DFT results

formula & space group & system & functional & magnetic moment per atom [μB/atom] & measured \\
\hline
bcc Fe & Im-3m & - & GGA-PBEsol & 2.14 & saturation moment per atom = 2.22 μB (magnetization) \\
cubic vanadium nitride & - & in the VC lattice & GGA-PBE & 0.00 & - \\